First-principles data

Crystal & Symmetry & System & Method & Result & experiment \\
\hline
B9BaLiO15 & R-3c & - & LDA & atomic volume 11 A^3/atom & volume = 11.37 Å³/atom (293 K, diffraction) \\
NZP-type O12P3RbTi2 & - & - & r2SCAN+rVV10 & a 8.300 Å; length of lattice vector c 23.657 Å & a = 8.35, c = 23.43 Å (rhombohedral) \\
cubic BaO3Sn & Pm-3m & - & r2SCAN+D4 & a 4.123 Å & a = 4.108 Å (cubic perovskite) \\
O2U & Fm-3m & - & optB86b-vdW & shear modulus of a randomly oriented polycrystal 93.6 GPa; Young's modulus (isotropic average) 245 GPa; aggregate Poisson's ratio 0.308; second-order elastic constant C11 386 GPa; second-order elastic constant C12 126 GPa; second-order elastic constant C13 126 GPa & shear modulus = 83.41 GPa (fluorite, 296 K, Hill average of measured single-crystal constants, ultrasonic pulse), Young's modulus = 181.43 GPa (293 K), Poisson's ratio = 0.32, C11 = 396 GPa (fluorite, single crystal), C12 = 119 GPa (uraninite, 298 K) \\
α-BW & - & - & PBEsol & formation energy per atom -0.4 eV/atom & formation enthalpy = -17 kcal/mol (298 K) \\
YNiC2 & Amm2 & - & r2SCAN & atomic volume 12 A^3/atom & - \\
chalcopyrite As2SnZn & I-42d & - & PBEsol & a 5.841 Å; length of lattice vector c 11.743 Å & a = 5.851, c = 11.704 Å (chalcopyrite, 298 K) \\
Ag2Lu & I4/mmm & - & vdW-DF3-opt2 & a 3.633 Å; length of lattice vector c 9.071 Å & a = 3.628, c = 9.113 Å (MoSi2 type) \\
Na2S6Sn2Zn & Fdd2 & r2SCAN+rVV10 optimized structure & TASK & calculated minimum direct energy gap 2.89 eV & band gap = 2.71 eV (orthorhombic) \\
PbCl2-type S2Th & Pnma & - & HSE06, corrected for spin-orbit coupling & formation energy per atom -2.2 eV/atom & formation enthalpy = -626 kJ/mol (298.15 K) \\
D022 Al3Ta & I4/mmm & - & vdW-DF-cx & atomic volume 16 A^3/atom & volume = 15.75 Å³/atom (293 K, diffraction) \\
Cu2Sc & I4/mmm & - & B3LYP & atomic volume 16 A^3/atom & - \\
Na2O3S & P-3 & - & PET-OMATPES (a learned potential that was trained on r2SCAN), at its own relaxed structure and not DFT's & formation energy per atom -1.8 eV/atom & formation enthalpy = -263.1 kcal/mol (298 K) \\
BaCrO4 & Pnma & - & r2SCAN+D4 & second-order elastic constant C33 110 GPa; second-order elastic constant C44 2.9 GPa; second-order elastic constant C66 19.9 GPa & - \\
tetragonal Ge3Nb5 & - & - & MACE-MPA-0 (a learned potential that was trained on PBE), at its own relaxed structure and not DFT's & atomic volume 17 A^3/atom & - \\
CeOs4P12 & Im-3 & - & B3LYP & spin moment per Ce atom 0.91 μ_B & - \\